DFT results

crystal, symmetry, system, functional, remark, calculated bandgap energy [eV], experimental value
trigonal Mo4AsP7, "P3m1, no. 156", -, DFT (LDA), -, 0.00, -
trigonal TaCrAs2, "P-3m1, no. 164", -, hybrid DFT (HSE06), -, 0.00, -
Ba6PtAg, Amm2, on the lattice of Ca6PtAg, AM05, -, 0.00, -
tetragonal cadmium diphosphide, -, -, HSE12+SOC, -, 2.38, "band gap = 2.02 eV (single crystal, 293 K)"
BSe, R3m, -, GW (G₀W₀@r2SCAN), -, 2.92, -
orthorhombic AuLaBaS3, "Cmcm, no. 63", keeping the BaLaAgS3 lattice, DFT-PBEsol, -, 1.65, -
trigonal Zn2HgCd3Te6, "P3m1, no. 156", at p = 1 GPa, HISS+SOC, -, 1.17, -
hexagonal Al2PtHf6, "P-62m, no. 189", -3% isotropic strain within the (11-20) plane, HISS, -, 0.00, -
monoclinic Ni2RuMo, "C2/m, no. 12", -, hybrid DFT (HSE06), -, 0.00, -
orthorhombic AlGa3As2Sb2, "Pmm2, no. 25", -0.8% isotropic strain within the (100) plane, TPSSh, -, 0.81, -
Cd2HfO4, C2/m, -, hybrid DFT (HSE06), -, 3.27, -
tetragonal Al2PtNi, "I-4m2, no. 119", -, HSEsol, -, 0.00, -
Ag2CdZrS4, I-42m, -0.5% biaxial strain in the (100) plane, mBEEF, -, 1.68, -
orthorhombic BiNbO4 (bismuth niobate), "Cmc2_1, no. 36", "+2.25% [010] uniaxial strain, lateral dimensions fixed", hybrid DFT (HSE06), -, 3.69, unstrained BiNbO4 (phase not stated): band gap = 2.6 eV
monoclinic Ag3C3N3TeS2, "Cm, no. 8", -, MVS, -, 3.01, -
orthorhombic TaGa2AsO8, "Cmmm, no. 65", -1.2% isotropic strain within the (010) plane, DFT (LDA), -, 1.16, -
TaNi3, Pmmn, -, hybrid DFT (HSE06), -, 0.00, -
trigonal Cd2MgS3, "P-3m1, no. 164", -1% isotropic strain within the (0001) plane, HLE17, -, 1.79, -
monoclinic PbSnBa2O6, "C2/m, no. 12", "+2% [100] uniaxial strain, lateral dimensions fixed", vdW-DF-cx, -, 0.36, -
MnNbAl, P63/mmc, on the lattice of TiNbAl, HSEsol, -, 0.00, -
orthorhombic Al2CuIrAg2, "F222, no. 22", keeping the Ru2IrCuAl2 lattice, DFT-PBEsol, -, 0.00, -
rhombohedral Ag3Co3O4, "R-3m, no. 166", -, hybrid DFT (HSE06), not the ground state, 0.00, -
orthorhombic Sr4TeSe3, "Pmmm, no. 47", -, DFT-PBEsol, -, 1.79, -
monoclinic Pb2K2Se3, "C2/m, no. 12", -, hybrid DFT (HSE06), -, 1.82, -
tetragonal Ca4GeSe5, "I4, no. 79", -, HISS+SOC, -, 3.15, -
cubic RhSbS, "P2_13, no. 198", -, DD-r2SCANH, -, 1.38, -
tetragonal MoRb2F4Br2, "I4/mmm, no. 139", -, HISS, -, 3.61, -
rhombohedral Rh3La2Ge, "R-3m, no. 166", -, DFT-PBEsol, -, 0.00, -
tetragonal WZr4, "I4/m, no. 87", keeping the Ta4W lattice, DFT-PBEsol, -, 0.00, -
Tl2H2I3Br, Fmm2, +1% biaxial strain in the (001) plane, HISS, -, 3.05, -
tetragonal In2Te5 (diindium pentatelluride), "I4/m, no. 87", -, hybrid DFT (HSE06), -, 1.68, -
monoclinic Al2NaKPo3Te, "C2, no. 5", -, DFT-PBEsol, -, 1.06, -